Simulation summary

Compound, Symmetry, System, experiment, Method, Volume [Å³/atom]
TaVS5, Pm, at 3 GPa, -, PET-OMat-S (machine-learned potential), 20.2
tetragonal TiZrHfSiO8, #119, "(001) biaxial strain, ε = +0.8%", -, DFT (PBE), 11.9
orthorhombic ordered Ta0.25Nb0.75N, #25, -, -, DFT (PBE), 10.9
monoclinic NiZrHfP, #11, -, -, DFT (PBE), 16.5
monoclinic ordered Ga1.5Al0.5O3, #8, -, -, PET-OMAD-S (machine-learned potential), 10.3
monoclinic HfGeSi2O8, #3, -, -, MACE-MPA-0 (machine-learned potential), 10.5
tetragonal InBaP, #109, at 3 GPa, -, optB86b-vdW, 28.0
trigonal B2NSb, #164, -, -, rev-vdW-DF2, 12.8
trigonal Ti2SSe2Te, #156, "(0001) biaxial strain, ε = +1.5%", -, rev-vdW-DF2, 23.1
hexagonal Zn2Ni7CoLa2, #187, -, -, DFT (PBEsol), 14.2
cubic GeO2, #205, at 3 GPa, GeO2 (P42/mnm) at ambient pressure: volume 9.23 Å³/atom (diffraction), LAK, 8.8
tetragonal CuCoAl2, #123, uniaxial strain ∥ [110]: +0.8%, -, DFT-LDA, 11.7